{"formula": "α-gallia", "sg": "R-3c", "case": "uniaxial strain ∥ [0001]: -1%", "observed": "unstrained Ga2O3 (R-3c): a = 4.982, c = 13.433 Å (powder); unstrained Ga2O3 (alpha, R-3c): density = 6.44 g/cm³", "xc": "r2SCAN meta-GGA", "cell length a [Å]": 5.010, "c [Å]": 13.34, "D_calc [g/cc]": 6.442, "mean NN distance [Å]": 1.930, "shortest center-to-vertex distance in the O coordination polyhedron [Å]": 1.930, "distance from oxygen to the furthest atom in its first coordination sphere [Å]": 2.072}
{"formula": "CoNiGe2", "sg": "Pmc2_1", "xc": "DFT (PBE)", "cell length a [Å]": 3.424, "b [Å]": 5.943, "c [Å]": 5.306, "D_calc [g/cc]": 8.087, "mean NN distance [Å]": 2.344, "shortest center-to-vertex distance in the Co coordination polyhedron [Å]": 2.339}
{"formula": "FePt2Ni9", "sg": "P4/mmm", "case": "under biaxial strain of +2% in the (110) plane", "xc": "DFT (PBEsol)", "cell length a [Å]": 3.578, "c [Å]": 10.88, "D_calc [g/cc]": 11.62, "mean NN distance [Å]": 2.484, "shortest center-to-vertex distance in the Pt coordination polyhedron [Å]": 2.488, "distance from platinum to the furthest atom in its first coordination sphere [Å]": 2.603}
{"formula": "GdCo12Cu", "sg": "Fm-3c", "xc": "PBE+U", "cell length a [Å]": 11.20}
{"formula": "Sr2HfSnSe6", "sg": "P4/mmm", "case": "under 2.5 GPa", "xc": "DFT (PBEsol)", "cell length a [Å]": 7.259, "c [Å]": 5.111, "D_calc [g/cc]": 5.835, "mean NN distance [Å]": 2.763}
{"formula": "zinc telluride (ZnTe)", "observed": "a = 6.089 Å, density = 5.636 g/cm³ (zincblende)", "xc": "DFT (PBE)", "cell length a [Å]": 6.167, "D_calc [g/cc]": 5.465, "mean NN distance [Å]": 2.670}
{"formula": "Sc2TaNbO8", "sg": "I-4", "case": "under biaxial strain of -3% in the (001) plane", "xc": "r2SCAN meta-GGA", "cell length a [Å]": 4.845, "c [Å]": 10.69, "D_calc [g/cc]": 6.506, "mean NN distance [Å]": 1.909, "shortest center-to-vertex distance in the Ta coordination polyhedron [Å]": 1.877, "distance from tantalum to the furthest atom in its first coordination sphere [Å]": 1.877}
{"formula": "8H-carborundum", "case": "under biaxial strain of +1.6% in the (0001) plane", "observed": "unstrained SiC (8H, P63mc): a = 3.078, c = 20.108 Å; unstrained SiC (phase not stated): density = 3200 kg/m³, or 3.2 g/cm³ (filament)", "xc": "DFT (PBE)", "cell length a [Å]": 3.150, "c [Å]": 20.21, "D_calc [g/cc]": 3.067, "mean NN distance [Å]": 1.905, "shortest center-to-vertex distance in the Si coordination polyhedron [Å]": 1.903, "distance from silicon to the furthest atom in its first coordination sphere [Å]": 1.923}
{"formula": "delafossite AgTaN2", "case": "under biaxial strain of +2% in the (0001) plane", "observed": "unstrained AgTaN2 (R-3m): a = 3.141, c = 18.81 Å (powder)", "xc": "r2SCAN meta-GGA", "cell length a [Å]": 3.205, "c [Å]": 18.73, "D_calc [g/cc]": 9.473, "mean NN distance [Å]": 2.101, "shortest center-to-vertex distance in the Ag coordination polyhedron [Å]": 2.096, "distance from silver to the furthest atom in its first coordination sphere [Å]": 2.096}
{"formula": "AlGe2TaO6", "sg": "Fm-3m", "case": "at 7.5 GPa", "xc": "DFT (PBEsol)", "cell length a [Å]": 7.565, "D_calc [g/cc]": 6.892, "mean NN distance [Å]": 2.016, "shortest center-to-vertex distance in the Al coordination polyhedron [Å]": 1.838, "distance from aluminum to the furthest atom in its first coordination sphere [Å]": 1.838, "relative volume variation [%]": -3.448}
{"formula": "HgPtO3", "sg": "Cmcm", "case": "at 4 GPa", "xc": "DFT (PBE)", "cell length a [Å]": 3.128, "b [Å]": 10.53, "c [Å]": 7.406, "D_calc [g/cc]": 12.09, "mean NN distance [Å]": 2.095, "average of the 2 shortest interatomic distances from the Hg site [Å]": 2.384}
{"formula": "CdZn5S5Se", "sg": "P3m1", "case": "under biaxial strain of -1% in the (11-20) plane", "xc": "DFT (PBE)", "cell length a [Å]": 3.909, "c [Å]": 19.20, "D_calc [g/cc]": 4.395, "mean NN distance [Å]": 2.368, "shortest center-to-vertex distance in the Se coordination polyhedron [Å]": 2.431, "distance from selenium to the furthest atom in its first coordination sphere [Å]": 2.460}